BaCuUS4 (space group P21/m); r2SCAN; largest magnetic moment from the spin density integrated over an atomic sphere: 1.91 Bohr magnetons
CCr2ScSi2Y (space group Cm); r2SCAN; largest magnetic moment from the spin density integrated over an atomic sphere: 1.75 Bohr magnetons
BiPtTi6 (space group Pm-3); r2SCAN; largest magnetic moment from the spin density integrated over an atomic sphere: 0.29 Bohr magnetons
Ag2S6TaV2 (space group P-1); r2SCAN; largest magnetic moment from the spin density integrated over an atomic sphere: 1.82 Bohr magnetons
Pt3RhV12 (space group Pmmm); r2SCAN; largest magnetic moment from the spin density integrated over an atomic sphere: 0.85 Bohr magnetons
AlCu2NiS4 (space group C2); r2SCAN; largest magnetic moment from the spin density integrated over an atomic sphere: 1.27 Bohr magnetons
AuCrSnS3 (space group Cmcm); r2SCAN; largest magnetic moment from the spin density integrated over an atomic sphere: 2.78 Bohr magnetons; energy difference E_non-AM − EAM between the most stable non-altermagnetic and altermagnetic orders: -3.5 meV per magnetic atom
CuSeO3 (space group P21/c); r²SCAN+U; largest magnetic moment from the spin density integrated over an atomic sphere: 0.73 Bohr magnetons; energy difference E_non-AM − EAM between the most stable non-altermagnetic and altermagnetic orders: -1.4 meV per magnetic atom; vs observed: ordered moment = 0.46 μB (monoclinic, for Cu, 1.5 K, neutron diffraction)